Q: What does PBE give for rhombohedral CsAg<sub>2</sub>As in R-3m?
A: The volume is 31.6 Å³ per atom.

Q: What does r2SCAN give for alpha-ruthenium tetraphosphide in P2<sub>1</sub>/c?
A: The volume is 15.5 Å³ per atom.
As measured, RuP4 (P-1) has a volume of 15.44 Å³/atom (diffraction).

Q: What does PBEsol give for cubic NiZrTe in F-43m?
A: The volume is 19.1 Å³ per atom.

Task: estimate the HSE06 result for rhombohedral GaSiS in R-3m.
Answer: volume 23.0 Å³ per atom

Q: What does rev-vdW-DF2 give for monoclinic GaReNCl<sub>7</sub> in Cm?
A: The volume is 25.9 Å³ per atom.

Task: estimate the r2SCAN result for trigonal Ca<sub>5</sub>MgTi<sub>6</sub>O<sub>18</sub> in P3.
Answer: volume 11.2 Å³ per atom

Q: What does r2SCAN give for orthorhombic IrSbS in Pmn2<sub>1</sub>?
A: The volume is 19.4 Å³ per atom.
In the lab, IrSbS (Pca21) shows a volume of 18.23 Å³/atom (diffraction).

Task: estimate the r2SCAN+rVV10 result for Sn2SiSF6 in P1.
Answer: volume 16.7 Å³ per atom

Task: estimate the r2SCAN+rVV10 result for triclinic Pb<sub>2</sub>AuI<sub>7</sub> in P-1.
Answer: volume 38.4 Å³ per atom

Q: What does rev-vdW-DF2 give for trigonal WB<sub>2</sub>Se<sub>3</sub>S in P3m1?
A: The volume is 17.6 Å³ per atom.

Task: estimate the r2SCAN result for NaCl-type tin arsenide.
Answer: volume 23.8 Å³ per atom

Q: What does r2SCAN+rVV10 give for orthorhombic SiSeS in Pna2<sub>1</sub>?
A: The volume is 23.5 Å³ per atom.